{"compound": "Pb2Bi2HgSe5", "space_group": "R-3m", "method": "r²SCAN", "optical dielectric constant": 15.23, "lowest optical phonon frequency ω_opt(Γ) [cm^-1]": 17, "highest Γ-point phonon frequency including LO–TO splitting [cm^-1]": 168, "mean Born effective charge Z* of lead [e]": 4.33, "maximum refractive index n over all polarization directions": 4.04}
{"compound": "triclinic iron titanium trioxide (FeTiO3)", "space_group": "P-1", "experiment": "FeTiO3 (ilmenite, R-3): density 4.5 g/cm³", "method": "r²SCAN+U", "crystallographic density D_x [g/cm^3]": 4.74, "E_hull (compound itself excluded from the hull) [meV per atom]": -15}
{"compound": "Se2Cl2", "space_group": "Aea2", "method": "r²SCAN+D4", "crystallographic density D_x [g/cm^3]": 2.78, "E_hull (compound itself excluded from the hull) [meV per atom]": 79}
{"compound": "tetragonal Ag2AlBSe4", "space_group": "I-4", "method": "r²SCAN+rVV10", "ΔE_f [eV/atom]": -0.4}
{"compound": "half-Heusler ScNiBi", "space_group": "F-43m", "method": "r²SCAN", "mean atomic volume [A^3/atom]": 20}
{"compound": "cubic Pd2ZnAl", "space_group": "Fm-3m", "method": "r²SCAN", "flat-surface solar absorptance [%]": 23, "plasmonic figure of merit −ε′/ε″ at 633 nm": 2.84, "reflectance (633 nm) [%]": 82, "daylight transmittance at a film thickness of 10 nm [%]": 61, "ΔR between polarizations at 633 nm [points]": 0, "intermediate principal plasma energy normalized to the largest": 1}
{"compound": "tetragonal Y2Pd6B", "space_group": "P4/mmm", "system": "compare: structure", "method": "PBEsol against the same structure", "PBEsol energy above the lower-energy polymorph reported for this attempt [meV per atom]": 49}
{"compound": "tetragonal Tm4RhHg3", "space_group": "P4/mmm", "method": "PBEsol, quasi-harmonic to first order", "PBEsol coefficient of linear thermal expansion (CLTE) at 300 K, averaged over the three axes [10⁻⁶/K]": 15.8, "linear thermal expansivity α averaged from 300 K to 1000 K using the PBEsol functional [10⁻⁶/K]": 16.0, "PBEsol Grüneisen parameter γ at 300 K": 2.28, "PBEsol thermal pressure coefficient at 300 K [MPa/K]": 4.27}
{"compound": "cubic LuYRh2", "space_group": "Fm-3m", "method": "r²SCAN", "mean atomic volume [A^3/atom]": 19}
{"compound": "orthorhombic SrBi", "space_group": "Cmcm", "method": "r²SCAN", "optical transmission window width above the lowest-energy plasmon [eV]": 0.00, "width of the spectral range with hyperbolic behavior [eV]": 0.19, "chroma C*": 4, "lightness index L*": 69, "CIELAB a*": -2, "color coordinate b*": -3}
{"compound": "PbBi2S4", "space_group": "R-3m", "experiment": "PbBi2S4 (Pnma): volume 24.86 Å³/atom (diffraction)", "method": "r²SCAN", "mean atomic volume [A^3/atom]": 27}
{"compound": "orthorhombic LiCl3", "space_group": "Pnma", "method": "r²SCAN", "crystallographic density D_x [g/cm^3]": 1.81, "E_hull (compound itself excluded from the hull) [meV per atom]": 63, "cohesive energy (E_coh) [eV/atom]": 2.39}